DFT results

α-CsReO4 / DFT (PBEsol) (remark: doubtful: the run may have ended in a false, metastable or unconverged electronic or spin state) / computed band gap: 4.01 eV
CaCl2-type CaBr2, (100) plane strained biaxially by +2.4%, remaining dimensions unchanged / DFT (PBEsol) / mean distance to the nearest neighbour: 2.903 Å / shortest distance from Ca to its first shell of neighbours: 2.903 Å / longest distance from Ca to its first shell of neighbours: 2.925 Å
YScGaN3 [I4mm, tetragonal] / DFT-LDA / formation energy: -1.51 eV/atom
WC [F-43m] / DFT (PBEsol) / volume: 12.6 Å³/atom [expt.: WC (P-6m2): volume 10.38 Å³/atom (300 K, diffraction)]
TlAsI4 [Cmmm, orthorhombic] / DFT (r2SCAN) / computed smallest direct gap: 0.658 eV
zincblende BP [F-43m, cubic] / PBE0@PBE / computed band gap: 2.63 eV [expt.: band gap 2.1 eV (zincblende, 300 K)]
PtNi3 [P2/m, monoclinic], at 4 gigapascals / MACE-MPA-0 (machine-learned potential) / volume: 12.3 Å³/atom
TaVO5 [Pm, monoclinic] / DFT (PBE) / lattice constant a: 3.846 Å / lattice constant b: 3.687 Å / lattice constant c: 6.544 Å / density: 5.694 g/cm³ / mean distance to the nearest neighbour: 1.832 Å / β of the conventional cell: 101.5 °
ordered Hg0.5Mg0.5S [P3m1, trigonal], under uniaxial strain of +2% in the [0001] direction / DFT (PBE) / lattice constant a: 4.123 Å / lattice constant c: 6.842 Å / density: 4.764 g/cm³ / mean distance to the nearest neighbour: 2.516 Å / shortest distance from Mg to its first shell of neighbours: 2.493 Å / longest distance from Mg to its first shell of neighbours: 2.495 Å
YSc2AlN4 [C2, monoclinic], (100) plane strained biaxially by +1.5%, remaining dimensions unchanged / DFT (PBEsol) / energy relative to the unstrained cell: 7.605 meV/atom / mean in-plane stress, positive in tension: 7.166 GPa
WNbS3Se [Cm, monoclinic] / GFN1-xTB (tight binding) / bulk modulus: 61 GPa
marcasite-type OsP2, under uniaxial strain of +1.6% in the [010] direction, other dimensions fixed / DFT (r2SCAN) (remark: doubtful) / mean electronic relative permittivity: 16.19 / long-wavelength refractive index (mean over directions): 4.023
K2NiF6 [Fm-3m, cubic], at the lattice parameters of Rb2NiF6 / hybrid DFT (HSE06) / computed band gap: 4.19 eV
SrPbY4O8 [Amm2] / MACE-MPA-0 (machine-learned potential) / bulk modulus: 103 GPa
Pb2SnTiO6 [Pm] / DFT (r2SCAN) (remark: doubtful: it includes the strain energy of another functional's geometry) / energy relative to the Pmm2 structure: -17.17 meV/atom
HgHF [F-43m, cubic] / PET-MAD-S 1.6 (machine-learned potential) / formation energy: -0.26 eV/atom
WTiO4 [Cmmm], +0.75% uniaxial strain along [001] / DFT (PBE) / volume: 11.0 Å³/atom
tetragonal BaTiO3 [P4mm, tetragonal], at 7.5 gigapascals / DFT (PBE) / change in volume: -6.175 %
ordered CdS0.6Se0.4 [R3m, rhombohedral], (11-20) biaxial strain, ε = -1.5% / DFT (PBEsol) / strain normal to the (11-20) plane: 1.746 %
Au2ZnSnS4 [I-42m, tetragonal] / MACE-MPA-0 (machine-learned potential) (remark: without LO-TO splitting) / highest zone-center phonon: 279 cm-1
CSi11 [Cm, monoclinic] / DFT (PBE) / density of states within about 0.4 eV of the Fermi level: 0.059 states/eV per atom
Zr4Ti2NbN7 [R-3m] / MACE-MPA-0 (machine-learned potential) / lowest optical phonon at the zone centre (negative if imaginary): 73.99 cm⁻¹
ordered Ta0.25Nb0.75P [C2, monoclinic], (001) biaxial strain, ε = -3% / r2SCAN+D3(BJ)-ATM / energy relative to the unstrained cell: 44.47 meV/atom / mean in-plane stress, positive in tension: -15.98 GPa
Cs2V5O13 [I4mm] / PBE+U / lattice constant a: 8.022 Å / lattice constant c: 12.35 Å [expt.: a = 7.762, c = 11.74 Å (tetragonal, X-ray diffraction)]